Computed values

In experiments on In0.5Ga0.5P (alloy, F-43m), the electron mass is 0.092 m_e (film, optically detected cyclotron resonance). With vdW-DF-cx, we obtain for ordered In<sub>0.5</sub>Ga<sub>0.5</sub>P (#156) a mean electron mass of 0.09 electron masses.
Calculations on TiMo3W2PtIr (Pm) with r2SCAN yield a mean distance from the Ir site to its 12 nearest neighbours of 2.783 Å.
With optB88-vdW, we obtain for delta-tungsten mononitride (#187) ([0001]–[1-100] shear strain: +2.25%) a density of states within about 0.2 eV of the Fermi level of 0.533 states/eV per atom, a mean Fermi velocity of 6.769 10⁵ m/s, an energy relative to the unstrained cell of 1.628 meV/atom and a shear stress of 2.306 GPa.
Measurements on UAsTe (P4/nmm) find a volume of 25.36 Å³/atom (diffraction). With PBEsol, we obtain for UAsTe (#129) a volume of 23.9 Å³ per atom.
With HSE06, we obtain for AlCoNiCu (Pmmm) (remark: doubtful) a shear modulus (Hill average) of 53.58 GPa, a Young's modulus (Hill average) of 142.7 GPa, a Poisson's ratio (Hill average) of 0.332, a longitudinal speed of sound in a polycrystal of 5.430 km/s, a transverse speed of sound in a polycrystal of 2.727 km/s and an elastic Debye temperature of 397.8 K.
With HSE06, we obtain for ordered In<sub>0.5</sub>Sc<sub>0.5</sub>N (#164) (25% unlike-species pairs, P-3m1 ordering) an energy relative to the P-3m1 order with 50% unlike pairs of -7.249 meV/atom.
Calculations on Hf<sub>5</sub>Al<sub>2</sub>N<sub>3</sub> (#166) ([11-20] axis strained uniaxially by -0.5%) with r2SCAN yield a density of states within about 0.2 eV of the Fermi level of 0.316 states/eV per atom, an energy relative to the unstrained cell of 0.382 meV/atom and a uniaxial stress, positive in tension of -1.597 GPa.
With r2SCAN, we obtain for V<sub>3</sub>Mn<sub>4</sub>Ga (#166) (at the lattice parameters of V<sub>3</sub>Mn<sub>4</sub>Si) (remark: doubtful) a mean distance to the nearest neighbour of 2.433 Å and a mean distance from the Ga site to its 14 nearest neighbours of 2.631 Å.
Calculations on Pt6Al8Si (R-3) (on the lattice of Pt6Ga8Si) with PBEsol+SOC yield a computed band gap of 0.00 eV.
Calculations on Sc<sub>2</sub>Bi<sub>2</sub>Sb<sub>2</sub>Te<sub>9</sub> (#8) with rev-vdW-DF2 yield a mean electron mass of 0.96 electron masses.
With PBEsol, we obtain for Rb<sub>2</sub>PdH<sub>6</sub> (#225) (-0.5% (001) biaxial strain) (remark: doubtful) a mean electron mass of 0.71 electron masses.
Calculations on In3Al3P4As2 (P3m1) with GFN1-xTB (tight binding) yield a volume of 23.7 Å³ per atom.